Simulation summary

DFT-r2SCAN run on hexagonal CaAuSi (space group P-6m2, no. 187) finished: bulk modulus = 55 GPa
r2SCAN+rVV10 run on rhombohedral AgCrTe2 (space group R3m, no. 160) finished: largest atomic moment = 3.18 μB, magnetisation = 0.00 T, lead of parallel spins over the best other order = -5 meV per magnetic atom
DFT-r2SCAN run on orthorhombic EuIrGa2 (space group Cmcm, no. 63) finished: net magnetic moment = 1.7 μB/atom
r2SCAN+rVV10 run on tetragonal Rb4Nb3VO12 (space group I4mm, no. 107) finished: density = 4.66 g/cm³, cohesive energy = 5.81 eV/atom
r2SCAN+rVV10 run on tetragonal AgHg2InSe4 (space group I-42m, no. 121) finished: net magnetic moment = 0.0 μB/atom
DFT-PBEsol run on monoclinic LaB2O4Cl (space group C2, no. 5) finished: volume = 13 Å³/atom; vs experiment: LaB2O4Cl (P-1): volume 13.53 Å³/atom (diffraction)
r2SCAN+rVV10 run on tetragonal Al2CrS4 (space group I4/m, no. 87) finished: net magnetic moment = 0.0 μB/atom
r2SCAN, by a search for non-collinear orders run on rhombohedral NiMn2Cr2Se6 (space group R-3, no. 148) finished: net moment with spins free to turn = 14 μB per formula unit
DFT-HSE06 run on tetragonal LiAg2VO4 (space group I-4, no. 82) finished: computed band gap = 2.9 eV
DFT-PBE run on rhombohedral H3B7O6S3 (space group R3, no. 146) finished: density = 0.75 g/cm³, energy above competing phases = 55 meV/atom, cohesive energy = 5.44 eV/atom
DFT-HSE06 run on MgS2O7 (space group C2) finished: volume = 14 Å³/atom
r2SCAN+rVV10 run on tetragonal Cs2AgCl4 (space group P4/mmm, no. 123) finished: density = 3.30 g/cm³, energy above competing phases = 75 meV/atom, cohesive energy = 3.03 eV/atom